Calculations on β-BiI (C2/m) with r2SCAN+D3(BJ) (remark: without LO-TO splitting) yield a top optical phonon of 132 cm⁻¹. Experimentally, BiI (C2/m) has a highest zone-centre phonon of 115 cm⁻¹ (polarised Raman at room temperature).

With MACE-MPA-0 (machine-learned potential), we obtain for orthorhombic zinc metastannate (Pca2_1, #29) (remark: without LO-TO splitting) a top optical phonon of 647 cm⁻¹.